formula, symmetry, case, functional, remark, result, experimental value
cubic cesium lead trifluoride, Pm-3m, -1.5% (001) biaxial strain, MACE-MPA-0 (machine-learned potential), -, atomic volume 23.1 Å^3/atom, unstrained CsPbF3 (Pm-3m): volume = 22.12 Å³/atom (diffraction)
Sr2ZrSnO6, Pmm2, -, SCAN, doubtful, hole conductivity effective mass (directional harmonic mean) 1.395 m0, -
fcc nickel, -, -, revPBE, -, "near-Fermi-level density of states (DOS, window half-width ≈ 0.2 eV) 1.730 states/eV per atom; Fermi velocity averaged over the Fermi surface 2.716 10⁵ m/s; degree of spin polarisation around E_F -79.74 %; Hill shear modulus 88.69 GPa; polycrystalline Young's modulus (Hill) 229.0 GPa; elastic modulus C11 256.6 GPa", "shear modulus = 77 GPa, Young's modulus = 207 GPa (fcc, average), C11 = 244 GPa (single crystal, 298 K)"
cubic germanium monosulfide, Fm-3m, -, SCAN, -, heat of formation -0.23 eV atom⁻¹, "GeS (orthorhombic, Pnma): formation enthalpy = -69 kJ/mol"
corundum-type indium(III) oxide, -, -, GGA-PBE, -, calculated bandgap energy 0.73 eV, "band gap = 3.0 eV (corundum type, approximate)"
HfZrSi2O8, I-4m2, +0.8% biaxial strain in the (001) plane, PET-MAD-S 1.6 (machine-learned potential), -, atomic volume 11.0 Å^3/atom, -
YAlO₃ (yttrium orthoaluminate), R-3c, "under biaxial strain of +1.5% in the (0001) plane, other dimensions fixed", GGA-PBEsol, -, mean nearest-neighbour (NN) spacing 1.978 angstrom; minimum distance from O to its nearest neighbors 1.911 angstrom; maximum first-shell bond length around oxygen 1.911 angstrom, -
C14 Laves phase ZrCr₂, -, -, r²SCAN, -, atomic volume 15.0 Å^3/atom, volume = 15.54 Å³/atom (diffraction)
InLiO, P4/mmm, -, AM05, -, heat of formation -1.07 eV atom⁻¹, -
BiSbGa₂Te₆, -, "freestanding sheet, +3% equibiaxial in-plane strain", GGA-PBE, doubtful, hole conductivity effective mass (directional harmonic mean) 0.539 m0, -
Ta₂WCN₂, Amm2, under uniaxial strain of +3% in the [010] direction, WC, -, "near-Fermi-level density of states (DOS, window half-width ≈ 0.2 eV) 0.158 states/eV per atom", -
Cu2Sb-type dimanganese antimonide, -, -, GGA-PBE, -, "near-Fermi-level density of states (DOS, window half-width ≈ 0.4 eV) 0.858 states/eV per atom; largest atomic spin magnetic moment 3.320 Bohr magnetons", "ordered moment = 2.13 μB (Cu2Sb type, for Mn, M(I) site)"
cubic SrTiO3, Pm-3m, at 8 GPa, rigid-ion Morse (force field), -, atomic volume 11.6 Å^3/atom, SrTiO3 (Pm-3m) at ambient pressure: volume = 11.91 Å³/atom (diffraction)
Na₂Tl₂Fe₂O₇, P-3m1, -, r²SCAN, -, largest atomic spin magnetic moment 2.520 Bohr magnetons, -
In₂O₂ClBr, Pmm2, -, PBE+D3(BJ), doubtful, hole conductivity effective mass (directional harmonic mean) 0.943 m0, -
Ge₃Si, R-3m, -, GGA-PBEsol, doubtful: the gap is so narrow that the bands may be inverted, hole conductivity effective mass (directional harmonic mean) 0.052 m0, -